Calculated properties

r²SCANh gives 3R-CuInO2 (remark: without LO-TO splitting) a highest optical phonon frequency at Γ of 685 1/cm. Experiment gives CuInO2 (R-3m) a highest zone-centre phonon of 678 cm⁻¹ (3-layer polytype, powder, Raman).
BEEF-vdW gives ZnAl2O4 spinel an E_form of -2.6 eV atom⁻¹. Experimentally, ZnAl2O4 (Fd-3m) has a formation enthalpy of -3.0668 eV/atom (298 K).
optB86b-vdW gives YSAG (Y3Sc2Al3O12) a theoretical band gap of 4.4 eV. Experiment gives it a band gap of 6.0 eV (garnet, 298 K).
DFT (PBEsol) gives BaMgF4 (space group No. 36) a theoretical min. direct gap of 7.04 eV. Experimentally, BaMgF4 (Cmc21) has an optical gap of 9.5 eV (absorption onset from transmission and excitation spectra).
HSE06 hybrid DFT predicts that CeRhIn5 (space group No. 123) has an E_form of -0.6 eV atom⁻¹.
revPBE gives ZrGeTe4 (space group No. 36) (remark: it relaxed far from the starting structure) a cell length a of 4.059 Å, a b-axis length of 23.539 Å and a lattice parameter c of 11.245 Å. Measurements on it find a = 3.979, b = 15.93, c = 10.996 Å (150 K, diffraction, on the paper's own axes).
MACE-MPA-0 (a learned potential that was trained on PBE), at its own relaxed structure and not DFT's gives C49 ZrSi2 an atomic volume of 17 Å3/atom. When ZrSi2 (Cmcm) is measured, the volume is 16.79 Å³/atom (diffraction).
optB86b-vdW predicts that chalcopyrite AgGaSe2 (space group I-42d) has an elastic stiffness coefficient c33 of 63.5 GPa, an elastic stiffness coefficient c44 of 13.4 GPa and an elastic stiffness coefficient c66 of 24.7 GPa. When it is measured, the C33 is 70.7 GPa (inelastic neutron scattering), the C44 is 21.2 GPa (inelastic neutron scattering) and the C66 is 24.7 GPa (inelastic neutron scattering).
rVV10 gives Ba(IO3)2·H2O (space group No. 15) a theoretical min. direct gap of 3.50 eV.
r²SCAN+U gives ilmenite (FeTiO3) an isotropic modulus of rigidity of 66.6 GPa, a polycrystalline elastic modulus E of 178 GPa and an effective isotropic Poisson ratio of 0.339.
LAK gives alpha-Dy an elastic stiffness coefficient c33 of 87.2 GPa, an elastic stiffness coefficient c44 of 28.9 GPa and an elastic stiffness coefficient c66 of 28.7 GPa. When it is measured, the C33 is 78.71 GPa (hexagonal, single crystal, 298 K), the C44 is 24.27 GPa (α, hcp, single crystal, 298 K, adiabatic) and the C66 is 26.4 GPa (hexagonal, single crystal, 4.2 K).
RPBE gives akermanite Ca2MgSi2O7 an elastic stiffness coefficient c33 of 128 GPa, an elastic stiffness coefficient c44 of 13.7 GPa and an elastic stiffness coefficient c66 of 57.0 GPa. In the lab, Ca2MgSi2O7 (P-421m) shows a C33 of 151 GPa (295 K, piezoelectric resonance), a C44 of 30 GPa (295 K, piezoelectric resonance) and a C66 of 54 GPa (295 K, piezoelectric resonance).
optB88-vdW gives rock-salt EuO a Eu spin magnetic moment ms of 6.58 μB. When it is measured, the ordered moment is 6.9 μB (rock salt, for Eu).
vdW-DF3-opt2 gives L21 Ni2HfSn an E_form of -0.5 eV atom⁻¹.
HSE06 hybrid DFT gives alpha-FeP4 a cell length a of 4.610 Å, a b-axis length of 13.580 Å, a lattice parameter c of 6.974 Å and an angle between the a and c axes of 101.52 degrees.
DFT (PBEsol) gives C15 HfZn2 (space group No. 227) a cell length a of 7.233 Å. When it is measured, a = 7.32 Å (experimental value quoted from Drašner and Blažina).